Within SevenNet-0 (machine-learned potential), FeB-type MnB ((001)-plane biaxial strain: +4.5%) is found to have an elastic strain energy of 29.18 meV per atom and a ⟨σ∥⟩ (tension positive) of 12.84 GPa.
GaAl2N3 (space group P-3m1) (-1.2% biaxial strain in the (0001) plane) was studied in PBEsol, where its computed smallest valence-to-conduction band gap at the same k-point equals 2.756 eV. Measurements on GaAl2N3 (alloy, P63mc) find a band gap of 4.87 eV (film, optical transmittance and reflectance).